Fe2InBr6Cl2 [P1, #1] / DFT-HSE06 / maximum magnitude of the atomic-sphere moment μ(Fe) 3.83 μ_B / maximum magnitude of the atomic-sphere moment μ(Cl) 0.23 μ_B / maximum magnitude of the atomic-sphere moment μ(Br) 0.10 μ_B
Y3Pd7Ag2 [R-3m] / DFT-r2SCAN / Fermi-level DOS projected onto Y 4d orbitals (per eV per Y atom) 0.55 / Fermi-level DOS projected onto Pd 4d orbitals (per eV per Pd atom) 0.19 / Fermi-level DOS projected onto Ag 4d orbitals (per eV per Ag atom) 0.036
K5OsO6 [C2/m, #12] / DFT-HSE06 / calculated lowest direct bandgap 1.49 eV
LaScRuO6 [P312, #149] / DFT-r2SCAN / abs. cross section per particle volume (small sphere in water, 400–700 nm) 14 μm²/μm³ / abs. cross section per particle volume (small sphere in water, 700–1350 nm) 2.0 μm²/μm³
MgUF5 [C2/c, #15] / r2SCAN+U / electron band mass 0.55 m0
Ta2Mo2O11 [R-3m, #166] / r2SCAN+rVV10 / pressure coefficient of the band gap dE_g/dP 19.2 meV/GPa / calculated volumetric deformation potential of the energy gap -0.72 eV / calculated logarithmic volume derivative of the minimum direct bandgap -0.84 eV / incompressibility K 37.3 GPa
barium metavanadate (BaV2O6) [P-31m, #162] / DFT-r2SCAN / E_f -2.75 eV per atom [expt.: BaV2O6 (C222): formation enthalpy = -2280 kJ/mol (298 K, thermochemical tables)]
Sr4CaMg5 [P4/mmm] / DFT-r2SCAN / ε2 at 3 eV excluding the intraband (Drude) term 4.5 / ε2 at 5 eV excluding the intraband (Drude) term 1.5
VFeP [Pnma, #62] / DFT-r2SCAN / net spin moment 0.00 Bohr magnetons per atom
Sr6Zn2N [P21/c, #14] / DFT-r2SCAN / net spin moment 0.00 Bohr magnetons per atom
ordered Ga0.7Al0.3 [P-1, #2] / DFT-r2SCAN / mean Bader effective charge QB of Ga -0.35 e / mean Bader effective charge QB of Al 0.81 e
ZrH2Po [R3m, #160] / DFT-HSE06 / calculated band gap 0.44 eV
ordered Cs0.5K0.5C [Pnma, #62] / r2SCAN + SOC / bandgap (r2SCAN, SOC included) 3.87 eV
VW4Cr5 [P4/mmm, #123] / DFT-r2SCAN / ε2 at 3 eV excluding the intraband (Drude) term 27 / ε2 at 5 eV excluding the intraband (Drude) term 20
HfCrIr2 [P4/mmm] / DFT-r2SCAN / total DOS at the Fermi energy calculated with SOC 0.42 per eV per atom / E_coh with spin-orbit coupling 6.26 eV per atom
SmRhIn2 [Cmcm, #63] / DFT-r2SCAN / reflectance at 450 nm 52 % / reflectance at 550 nm 48 % / reflectance at 633 nm 51 % / reflectance at 650 nm 52 %